Calculated properties

r2SCAN predicts that VTc7 (P-6m2) has a largest atomic moment of 0.85 μB, a magnetisation of 0.11 T, a size of the spin polarisation at Fermi level of 7 % and a lead of parallel spins over the best other order of 16 meV per magnetic atom.

r2SCAN gives the (302) surface of MgCo2O4 (Pnma) (no spin) a surface energy of 2.10 J/m2.

r²SCAN+rVV10 predicts that ordered InSe0.25S0.75 (R3m) has an energy of formation of -0.68 eV/atom.

r²SCANh gives Ti2PoO6 (P-1) an electronic permittivity of 5.70, a lowest optical vibration at Γ of 78 cm⁻¹ and a highest vibration at Γ, with the longitudinal shift of 842 cm⁻¹.

HSE06 with spin-orbit coupling where it matters, averaged at 300 K gives Ac2Sn2O7 (Fd-3m) (carriers: holes) a mean hole mass in HSE06 of 1.28 mₑ.

r2SCAN gives AlN (aluminium nitride) (P3m1) (non-spin-polarized) an energy of formation of -1.57 eV/atom. As measured, AlN (hexagonal, P63mc) has a formation enthalpy of -1.65 eV/atom (298.15 K).

r²SCANh predicts that CsCdAuTe2 (Cccm) has a calculated band gap of 2.71 eV.

r²SCAN+rVV10 gives the (01-13) surface of Ca2LaBiTe2 (P-3m1) a surface energy of 0.62 J/m2.

r2SCAN predicts that LiMgAlF6 (P312) has a density of 3.26 g/cm³, an energy above competing phases of 10 meV/atom and a cohesive energy of 5.07 eV/atom.

r2SCAN gives CoNi (R-3m) a largest atomic moment of 1.97 μB, a magnetisation of 1.40 T, a size of the spin polarisation at Fermi level of 73 % and a lead of parallel spins over the best other order of 94 meV per magnetic atom. As measured, Co0.5Ni0.5 (alloy, Fm-3m) has a saturation moment per atom of 1.14 μB. As measured, CoNi (alloy, Fm-3m) has an ordered moment of 1.8 μB (for Co, neutron diffuse scattering).

r²SCAN, with HSE06's ε∞ gives TiNbVO6 (P2_1) a highest vibration at Γ, with the longitudinal shift of 854 cm⁻¹ and a largest principal refractive index of 2.50.

strained cells' stresses (r²SCAN) predicts that Ag2ZnO2 (P2_1/c) has a longitudinal modulus, as AMSET was given it of 105 GPa.

Boltzmann equation in r²SCAN+U predicts that Cu2Ta4O11 (C2/c) (temperature: 300) has a mean lattice thermal conductivity in r2SCAN+U at 300 K of 2.14 W/(m K), a lattice thermal conductivity in its worst direction at 300 K by the Boltzmann equation in r2SCAN+U of 1.64 W/(m K), a ratio of the best direction's lattice thermal conductivity to the worst's at 300 K by the Boltzmann equation in r2SCAN+U of 1.79, a mean width of the phonons, as a share of their frequency, in r2SCAN+U at 300 K of 3.5 % and a share of the lattice thermal conductivity that is tunnelling between modes at 300 K by the Boltzmann equation in r2SCAN+U of 30.56 %.

r2SCAN predicts that alpha-VIr (Cmmm) (remark: the magnetic order is undecided) has a net moment of 0.00 μB/atom.

DD-RSH-CAM with spin-orbit coupling gives YNb3O6 (R32) a calculated band gap of 2.22 eV.

PBEsol predicts that KZnGaAl2P4 (P3m1) has a net moment of 0.00 μB/atom.

HSE06+D3 predicts that GeSe2 (I41/a) has a volume of 27.3 Å³/atom.

r²SCAN+rVV10 predicts that NaGaGeAs2 (R3m) (temperature: 300) has a lattice thermal conductivity along c at 300 K by the Boltzmann equation in r2SCAN of 1.88 W/(m K).

r2SCAN predicts that BiScCl6 (C2) has an energy of formation of -1.80 eV/atom.

r²SCAN+rVV10 gives Bi17As2 (R3) a bulk modulus of 35 GPa.

r²SCAN+U gives VO(SO4) (oxovanadium(IV) sulfate) (C2) an energy of formation of -1.91 eV/atom. Measurements on VO(SO4) (phase not stated) find a formation enthalpy of -312.5 kcal/mol (298 K).

r2SCAN predicts that the YInTe2(0001) surface (R-3m) has an ionization energy of 3.92 eV.

r²SCAN+rVV10 predicts that ErCl3 (erbium trichloride) (Pnnm) has a change of the mean refractive index with pressure of 29.63 10⁻³ per GPa, a largest stress-optic coefficient of 8.40 per TPa, a largest acousto-optic figure of merit for longitudinal sound of 23.81 10⁻¹⁵ s³/kg and a largest Brillouin figure n⁷p²/ρv of 321 10⁻⁹ m² s/kg.

r²SCAN with the gap of HSE06, with independent particles gives ordered Ga0.5Al0.5Sb (P-4m2) a film's extinction coefficient k at 365 nm of 1.56 and a film's refractive index n at 365 nm of 4.16.